Calculated properties

L12 FePd$_3$, moments aligned ferromagnetically by r²SCAN+SOC → DOS near E$_F$ (about ±0.4 eV) 0.743 states/eV per atom, maximum site-projected spin moment 3.506 μB, maximum absolute site-resolved orbital moment m$_{orb}$ 0.061 μB; vs observed: FePd3 (Cu3Au type, Pm-3m): ordered moment 2.72 μB (for Fe, ordered state)
Ru$_2$NiCuAl$_2$ (P4mm) by MACE-MPA-0 (machine-learned potential) (remark: without LO-TO splitting) → top zone-centre optical mode 348 cm-1
Ag$_4$SeF$_2$ (P2$_1$/m) by DFT-HSE06 (remark: doubtful: it includes the strain energy of another functional's geometry) → E − E(I4/mmm) -28.45 meV atom⁻¹
PtN2O2 (R-3m), +2.4% uniaxial strain along [1-100], other dimensions held by MACE-MPA-0+D3(BJ) (machine-learned potential) (remark: doubtful: it relaxed to a cell whose proportions differ from the given one's by over 8%) → E$_{strained}$ − E$_{unstrained}$ 4.887 meV atom⁻¹, applied uniaxial stress (σ > 0 for tension) 4.324 GPa
Pb$_2$AsP (Amm2) by DFT (LDA) → computed bandgap 0.00 eV
PbBi$_2$O$_6$ (P-31m) by DFT-PBEsol → atomic volume 16.0 Å^3/atom
Na$_2$SiSe$_3$ (Cmc2$_1$) by DFT-PBEsol → min. optical phonon freq. at Γ (imag. as negative) 41.66 cm-1, mean clamped-ion dielectric constant 4.541, mean long-wavelength refractive index 2.131
PbSnO3 (I4/mcm), -0.75% biaxial strain in the (001) plane by vdW-DF-cx → computed bandgap 1.60 eV; vs observed: unstrained PbSnO3 (Fd-3m): band gap 2.8 eV (powder, UV-vis diffuse reflectance)
LuAg$_4$ (I4/m) by r²SCAN+rVV10 → DOS near E$_F$ (about ±0.2 eV) 0.300 states/eV per atom
In3GaSe3S (Cm), +2% biaxial strain in the (100) plane, other dimensions held by HSE06+D3 → computed bandgap 1.13 eV
TiCo$_2$IrSi$_5$ (P3m1), +1% isotropic strain within the (0001) plane by DFT-PBEsol → DOS near E$_F$ (about ±0.2 eV) 0.532 states/eV per atom, E$_{strained}$ − E$_{unstrained}$ 1.948 meV atom⁻¹, mean in-plane stress (negative in compression) 2.300 GPa
ZrRhPdCu (Pmmm) by DFT-PBEsol → atomic volume 14.8 Å^3/atom